Computed values

In3BSb4 in P-43m, cubic by PET-OMAD-S (machine-learned potential) -> modulus of rigidity (Hill average) 22.74 GPa, E_Hill 59.49 GPa, C11 72.89 GPa, C12 41.03 GPa, C44 28.87 GPa, ν (Hill average) 0.308
InP by PBEsol+D3(BJ) -> reciprocal of the direction-averaged inverse hole effective mass 0.130 m₀ [experiment: hole mass = 0.4 m_e (averaged)]
hexagonal Li3P in P63/mmc, +0.5% biaxial strain in the (11-20) plane by PBE+D3 -> effective mass of electrons 0.30 m₀
InBN2 in P-4m2 by PBEsol -> volume per atom 9.9 Å³ per atom
LiRhGa2 in Fm-3m by LDA -> density of states within about 0.2 eV of the Fermi energy 0.365 states/eV per atom, ⟨v_F⟩ 8.487 10⁵ m/s, modulus of rigidity (Hill average) 43.09 GPa, E_Hill 116.8 GPa, C11 151.6 GPa, C12 125.3 GPa
half-Heusler TiPtGe in F-43m by GW (G₀W₀@PBE) -> calculated direct band gap 2.232 eV
layered LiRhO2, under biaxial strain of -3% in the (0001) plane by GW (G₀W₀@PBEsol) -> calculated energy band gap 2.63 eV
Al3PAs2 in P3m1, trigonal, under biaxial strain of -1% in the (10-10) plane by LDA -> calculated direct band gap 2.020 eV
rutile MgF2 by PBEsol -> volume per atom 11.0 Å³ per atom [experiment: volume = 10.87 Å³/atom (diffraction)]
AuCu3-type YIn3 in Pm-3m, -4.5% biaxial strain in the (001) plane, other dimensions held by WC -> calculated energy band gap 0.00 eV [experiment: unstrained YIn3 (Pm-3m): band gap = 0 eV (a metal, no gap)]
Ba3MgS4 in Pm-3m by PBE -> volume per atom 30.5 Å³ per atom
SrAlSiH in P3m1 by PBEsol -> calculated direct band gap 1.294 eV